Computed values

Q: What does GFN1-xTB (tight binding) give for B4PN3 (P-43m) (remark: without LO-TO splitting)?
A: The top zone-centre optical mode is 1081 cm⁻¹.

Q: What does PET-MAD-S 1.6 (machine-learned potential) give for MoSn₃S₈ (R-3m) (remark: without LO-TO splitting)?
A: The top zone-centre optical mode is 338 cm⁻¹.

Q: What does PBEsol give for SbSe₃ (P4/mmm) ([001]–[100] shear strain: +1.8%) (remark: without LO-TO splitting)?
A: The top zone-centre optical mode is 119 cm⁻¹.

Q: What does MACE-MPA-0 (machine-learned potential) give for Hf₂CTa (Imm2) (remark: without LO-TO splitting)?
A: The top zone-centre optical mode is 444 cm⁻¹.

Task: estimate the SevenNet-l3i5 (machine-learned potential) result for KTaO3 (Pm-3m) (+2% biaxial strain in the (001) plane) (remark: without LO-TO splitting).
Answer: top zone-centre optical mode 514 cm⁻¹
Measurements on unstrained KTaO3 (Pm-3m) find a highest zone-centre phonon of 543 cm⁻¹ (powder, 300 K, infrared reflectivity).

Q: What does r²SCAN give for PaIr₃ (Pm-3m) (remark: without LO-TO splitting)?
A: The top zone-centre optical mode is 166 cm⁻¹.

Task: estimate the PBEsol result for an atomically thin sheet of GeSSe (remark: without LO-TO splitting).
Answer: top zone-centre optical mode 364 cm⁻¹

Task: estimate the MACE-MPA-0+D3(BJ) (machine-learned potential) result for HfSSe (P2/m) (remark: without LO-TO splitting).
Answer: top zone-centre optical mode 307 cm⁻¹